crystal, symmetry, system, lab value, functional, remark, result
SnSSe, No. 186, -, "SnSSe (alloy, P-3m1): band gap 1.59 eV (nanostructure, diffuse reflectance)", HLE17, -, calculated largest spacing between adjacent energy levels near the Fermi level 1.171 eV; calculated occupied-unoccupied gap 1.171 eV
SrY₂Te₄, No. 63, -, -, EV93, -, calculated largest spacing between adjacent energy levels near the Fermi level 0.775 eV; calculated occupied-unoccupied gap 0.775 eV
CaBiO3, R3, -, -, HSE12s, -, calculated largest spacing between adjacent energy levels near the Fermi level 3.570 eV; calculated occupied-unoccupied gap 3.570 eV
ordered In₀.₅Ga₀.₅P₀.₅As₀.₅, No. 3, -, -, HSE06, -, calculated largest spacing between adjacent energy levels near the Fermi level 1.170 eV; calculated occupied-unoccupied gap 1.170 eV
AcRhH₆, No. 166, "Co substitutional on Rh, 1 out of 4", -, HSE06, -, calculated largest spacing between adjacent energy levels near the Fermi level 3.129 eV; calculated occupied-unoccupied gap 3.129 eV
CdZn₅S₆, No. 8, -, -, vdW-DF-C09, -, calculated largest spacing between adjacent energy levels near the Fermi level 1.987 eV; calculated occupied-unoccupied gap 1.987 eV
tetragonal BiOCl, P4/nmm, "neutral Cl vacancy, 24-atom cell", "undoped BiOCl (tetragonal, P4/nmm): band gap 3.2 eV", rev-vdW-DF2, "doubtful: the moment doesn't fit the electron count, so bands are partly filled on this k-mesh", calculated largest spacing between adjacent energy levels near the Fermi level 2.402 eV; calculated occupied-unoccupied gap 0.000 eV
Tl₂MnSnTe₄, No. 121, -, -, B3LYP, not the ground state, calculated largest spacing between adjacent energy levels near the Fermi level 1.466 eV; calculated occupied-unoccupied gap 1.466 eV; max. atomic spin moment m_s 4.431 μB
AlSe, No. 186, -, -, DD-RSH-CAM, -, calculated largest spacing between adjacent energy levels near the Fermi level 2.261 eV; calculated occupied-unoccupied gap 2.261 eV
ordered AlP₀.₂Sb₀.₈, No. 82, "neutral Sb vacancy defect, supercell size: 40 atoms", -, PBEsol, doubtful, calculated largest spacing between adjacent energy levels near the Fermi level 0.265 eV
SnGe5Si2, I-4, "Pb substituting for Sn, 1 in 5", -, r²SCAN, -, calculated largest spacing between adjacent energy levels near the Fermi level 0.424 eV; calculated occupied-unoccupied gap 0.424 eV
ordered W₀.₅Mo₀.₅SSe, No. 156, "As substitutional on Se (next to 3 Mo), 1 out of 8", "W0.5Mo0.5SSe (alloy, P63/mmc): optical gap 1.74 eV (nanostructure, UV-Vis absorbance)", GFN1-xTB (tight binding), -, calculated largest spacing between adjacent energy levels near the Fermi level 0.982 eV; calculated occupied-unoccupied gap 0.000 eV
CdAlSbTe, No. 160, "Ag substitutional on Cd, 1 out of 7", -, GAM, -, calculated largest spacing between adjacent energy levels near the Fermi level 0.529 eV; calculated occupied-unoccupied gap 0.000 eV
ZrBr₂I₂, No. 2, -, -, rVV10, -, calculated largest spacing between adjacent energy levels near the Fermi level 1.738 eV; calculated occupied-unoccupied gap 1.738 eV
scheelite-type SrMoO₄, No. 88, -, -, B1WC, -, calculated largest spacing between adjacent energy levels near the Fermi level 5.161 eV; calculated occupied-unoccupied gap 5.161 eV
Sr₃Sb₂S₄Te₂, No. 166, -, -, HSEsol, -, calculated largest spacing between adjacent energy levels near the Fermi level 1.202 eV; calculated occupied-unoccupied gap 1.202 eV
Cu₂ZnSiSe₂Te₂, No. 42, "neutral Te on the Si site, supercell size: 32 atoms", -, HSE06, -, calculated largest spacing between adjacent energy levels near the Fermi level 0.865 eV; calculated occupied-unoccupied gap 0.865 eV
Cs₂Ag₂TiS₄, No. 132, -, "optical gap 2.44 eV (at an unstated temperature, from optical measurements)", GW (G₀W₀@r2SCAN), -, calculated largest spacing between adjacent energy levels near the Fermi level 3.008 eV; calculated occupied-unoccupied gap 3.008 eV
Sn₄Ge₂STe₅, No. 156, "Sb substitutional on Te (site 5 of 5), 1 out of 20", -, HSE06, "doubtful: the cells may differ in a second way, such as a distortion that only some of them made, so their differences needn't come from the stated change", calculated largest spacing between adjacent energy levels near the Fermi level 0.469 eV
Ni2GeO4, Fd-3m, "P substituting for O, 1 in 32", -, HSE06, -, calculated largest spacing between adjacent energy levels near the Fermi level 1.155 eV; calculated occupied-unoccupied gap 0.595 eV; total magnetic moment per cell 31 μB; max. atomic spin moment m_s 1.719 μB
BiAs₂S₄, No. 1, "Ge substitutional on As (site 4 of 4), 1 out of 8", -, HSE06, -, calculated largest spacing between adjacent energy levels near the Fermi level 0.935 eV; calculated occupied-unoccupied gap 0.000 eV
AgC4N3, Ima2, "Be substituting for Ag, 1 in 4", -, DD-r2SCANH, -, calculated largest spacing between adjacent energy levels near the Fermi level 2.878 eV; calculated occupied-unoccupied gap 2.043 eV; total magnetic moment per cell 1 μB; max. atomic spin moment m_s 0.101 μB
Cu2CdSiS4, Pmn21, "Bi substituting for Cu, 12.5% Bi", "undoped Cu2CdSiS4 (orthorhombic, Pmn21): band gap 2.45 eV", HSE06, -, calculated largest spacing between adjacent energy levels near the Fermi level 1.471 eV; calculated occupied-unoccupied gap 1.471 eV
MgAl₂O₄, No. 141, -, -, PBE0-1/3, -, calculated largest spacing between adjacent energy levels near the Fermi level 8.787 eV; calculated occupied-unoccupied gap 8.787 eV
CaTlTeI, No. 160, "neutral Ca vacancy defect, supercell size: 28 atoms", -, DD-RSH-CAM, -, calculated largest spacing between adjacent energy levels near the Fermi level 2.275 eV
AgS₂, No. 9, "neutral Ag vacancy defect (site 2 of 2), supercell size: 36 atoms", -, r²SCAN, -, calculated largest spacing between adjacent energy levels near the Fermi level 1.912 eV; calculated occupied-unoccupied gap 0.000 eV
FrAg₂CuSe₂, No. 12, "Mg substitutional on Ag, 1 out of 8", -, DD-r2SCANH, -, calculated largest spacing between adjacent energy levels near the Fermi level 2.003 eV; total magnetic moment per cell 1 μB; max. atomic spin moment m_s 0.073 μB
Cu₃PSSe₃, No. 8, "Te substitutional on Se (site 1 of 2), 1 out of 12", -, r²SCAN, -, calculated largest spacing between adjacent energy levels near the Fermi level 0.386 eV; calculated occupied-unoccupied gap 0.386 eV
ferroelectric α-K₂ZnBr₄, No. 4, "neutral K vacancy defect (site 2 of 2), supercell size: 28 atoms", -, r²SCAN, -, calculated largest spacing between adjacent energy levels near the Fermi level 4.556 eV; calculated occupied-unoccupied gap 0.000 eV
ordered AlP₀.₅As₀.₂₅Sb₀.₂₅, No. 38, -, -, HLE17, -, calculated largest spacing between adjacent energy levels near the Fermi level 1.484 eV; calculated occupied-unoccupied gap 1.484 eV
MgCd₂Zn₃Te₆, No. 25, "neutral Te vacancy defect (site 6 of 6), supercell size: 24 atoms", -, HSE06, -, calculated largest spacing between adjacent energy levels near the Fermi level 1.676 eV; calculated occupied-unoccupied gap 1.676 eV
ordered In₀.₅Ga₀.₂₅Al₀.₂₅N, No. 111, -, -, optB86b-vdW, -, calculated largest spacing between adjacent energy levels near the Fermi level 0.805 eV; calculated occupied-unoccupied gap 0.805 eV